How well do first-principles methods describe EuIr2P2 (P3221)?

Lattice constant a
- calculated, PBE+U: 6.747 Å
- experiment: 6.671 Å

Lattice constant c
- calculated, PBE+U: 7.127 Å
- experiment: 7.055 Å